- cubic CsBaI$_3$ (space group Pm$\bar{3}$m): GGA-PBEsol volume 58 Å³ per atom
- Mn3Al (space group I4/mmm), -2% biaxial strain in the (001) plane: r²SCAN volume 13 Å³ per atom
- TaNb4N5 (space group R-3m), at 12 GPa: GGA-PBEsol volume 10 Å³ per atom
- B2 AuCd (space group Pm$\bar{3}$m): PBE+D3(BJ) volume 19 Å³ per atom [measured: volume 18.30 Å³/atom (diffraction)]
- tetragonal BiOCl (space group P4/nmm): r2SCAN+rVV10 volume 19 Å³ per atom [measured: volume 18.52 Å³/atom (diffraction)]
- tetragonal Fe$_2$Co$_5$Ni (space group P4/mmm): GGA-PBEsol volume 11 Å³ per atom
- rhombohedral In$_3$GaPAs$_3$ (space group R3m): GFN1-xTB (tight binding) volume 26 Å³ per atom
- rhombohedral LiBiTi$_2$O$_6$ (space group R3): r2SCAN+SOC volume 11 Å³ per atom